orthorhombic Cs2RbMnO4 [Imm2] by r²SCAN+rVV10 → largest spin moment on one atom 1.540 μB
tetragonal Ca4Bi2Sb [I-42d], indium dopant on a bismuth site, 1 in every 8 substituted by r2SCAN → density of states within about 0.4 eV of the Fermi level 0.197 states/eV per atom
tetragonal Sc5Se4 [I4/m] by r²SCAN+SOC → density of states within about 0.4 eV of the Fermi level 0.804 states/eV per atom
orthorhombic FePt3Ni4 [Immm] by r2SCAN → lattice constant a 3.627 Å, lattice constant b 3.774 Å, lattice constant c 14.84 Å, density 14.32 g/cm³, mean distance to the nearest neighbour 2.553 Å, shortest distance between two atoms 2.519 Å
monoclinic MgSnZn2O4 [Cm] by r2SCAN → mean electron mass 0.61 m_e
tetragonal LaRuCoB2(100) slab [I-4m2], slab thickness = 9.4 Å by HISS+SOC → density of states within about 0.2 eV of the Fermi level 0.238 states/eV per atom
orthorhombic magnesium orthogermanate [Fddd] by PBEsol → volume 11.1 Å³/atom; vs experimental value: Mg2GeO4 (Fd-3m): volume 10.01 Å³/atom (diffraction)
cubic MgAuIn(110) slab [F-43m], slab thickness = 4.5 Å by MACE-MPA-0 (machine-learned potential) → surface energy 0.60 J/m2
trigonal FrAsTeO6 [P312], fluorine dopant on an oxygen site, 1 in every 18 substituted by r²SCAN+rVV10 (remark: doubtful: the cell isn't fully relaxed) → net spin moment of the cell 1 μB, largest spin moment on one atom 0.182 μB
WMoCr, (100) thin film, thickness t ≈ 9 Å (ordered-cell indices), Mn substitution at the outermost Cr sites by PBEsol → work function 4.09 eV
hexagonal Ti6CuSe2 [P-62m] by r2SCAN → density of states within about 0.4 eV of the Fermi level 0.667 states/eV per atom
corundum-type V2O3 [R-3c], H substituting for O, 16.7% H by PBEsol (remark: doubtful: it relaxed to a cell whose proportions differ from the given one's by over 8%) → density of states within about 0.4 eV of the Fermi level 0.622 states/eV per atom, spin polarisation near the Fermi level -9.75 %, net spin moment of the cell 0.841 μB, largest spin moment on one atom 0.996 μB